We ran PET-MAD-S 1.6 (machine-learned potential) on Pd4GeSi (P-6m2) (at 6 GPa) and found that its volume is 14.0 Å3/atom.

When B2 TiZn (Pm-3m, no. 221) is calculated with PBE (remark: without LO-TO splitting), the highest optical phonon frequency at Γ is 222 cm-1.

When tantalum nitride (P-6m2, no. 187) (with the lattice vectors of WN) is calculated with PBEsol, the calculated bandgap is 0.00 eV. As measured, unstrained TaN (ε, hexagonal B35) has a band gap of 0 eV (a metal, no gap).

When BrSbZn2 (P3m1, no. 156) (under uniaxial strain of +3% in the [1-100] direction) is calculated with r2SCAN+D4, the DOS near E_F (about ±0.2 eV) is 0.093 states/eV per atom.

When ordered Ge0.25Si0.75 (P3m1, no. 156) is calculated with PET-OMat-S (machine-learned potential), the minimum optical phonon frequency ω_min at the Γ point (imaginary modes negative) is 92.24 cm-1.

When O2PbZn (P4mm, no. 99) (under uniaxial strain of +1.6% in the [110] direction) is calculated with LDA, the calculated minimum direct band gap is 1.819 eV.

When vanadium dioxide (Pmc21, no. 26) is calculated with revTPSS (remark: not the ground state), the maximum local spin moment is 0.918 μB.

When hcp Re (P63/mmc) (+0.8% uniaxial strain along [1-100]) is calculated with PBE, the mean ε_trans is -0.231 %.

We ran PBEsol0 on ordered Hf0.5Ti0.5O2 (Pc, no. 7) (under uniaxial strain of +1% in the [100] direction) and found that its calculated minimum direct band gap is 5.204 eV.

We ran PBE+D3(BJ) on Co3Ni2Ge2Si3 (Cmmm) and found that its volume is 11.9 Å3/atom.

When MoO12Re3 (Im-3m, no. 229) (with the lattice vectors of W3MoO12) is calculated with PBE (remark: doubtful), the DOS near E_F (about ±0.4 eV) is 0.206 states/eV per atom.

We ran PBE on Al2BiO6Sc (R3, no. 146) (under uniaxial strain of -0.8% in the [0001] direction) (remark: without LO-TO splitting) and found that its highest optical phonon frequency at Γ is 696 cm-1.

We ran PBEsol on HgMnSSe (P3m1, no. 156) (at 2 GPa) (remark: doubtful) and found that its DOS near E_F (about ±0.2 eV) is 0.122 states/eV per atom and its degree of spin polarisation around E_F is -7.97 %.

We ran MACE-MPA-0+D3(BJ) (machine-learned potential) on HfO6Sc2Sr (Imm2, no. 44) (biaxially strained by -0.75% in the (001) plane) and found that its volume is 12.6 Å3/atom.

When HgZnSe2 (P3m1) is calculated with LDA (remark: doubtful), the shear modulus (VRH average) is 19.93 GPa, the Young's modulus E in the Hill approximation is 53.98 GPa, the elastic stiffness constant C11 is 84.37 GPa, the elastic stiffness constant C12 is 49.65 GPa, the elastic stiffness constant C13 is 43.54 GPa and the elastic stiffness constant C33 is 115.5 GPa.

When Na2NiO2 (Immm, no. 71) (under uniaxial strain of +2% in the [100] direction) is calculated with r²SCAN (remark: without LO-TO splitting), the highest optical phonon frequency at Γ is 607 cm-1.

When a sheet of PtAsF is calculated with r²SCAN, the calculated minimum direct band gap is 2.356 eV.

When HfN3Zr2 (P-3m1, no. 164) is calculated with PBE, the enthalpy of formation is -1.75 eV/atom.

We ran HSE06@PBE on gallium antimonide-I and found that its calculated minimum direct band gap is 0.965 eV. Experimentally, it has a band gap of 0.81 eV (zincblende, 4 K).

We ran PBE on BaHfO6SnSr (Pmmm, no. 47) (under uniaxial strain of +0.8% in the [010] direction) and found that its calculated bandgap is 3.14 eV.

We ran revTPSS on lithium bismuthate (R-3, no. 148) and found that its effective mass of electrons is 0.34 m_0.

We ran r²SCAN on trigonal lithium niobate (initialized in the R3c phase) and found that its enthalpy of formation is -2.80 eV/atom. In the lab, LiNbO3 (R3c) shows a formation enthalpy of -1365.2 kJ/mol (hexagonal, 298 K).

When ReS2Te2V (P-6m2, no. 187) is calculated with rev-vdW-DF2, the enthalpy of formation is -0.30 eV/atom.

We ran LDA on ordered W0.5Mo0.5N (P3m1, no. 156) (+2.4% biaxial strain in (0001), no Poisson relaxation) and found that its DOS near E_F (about ±0.4 eV) is 0.748 states/eV per atom.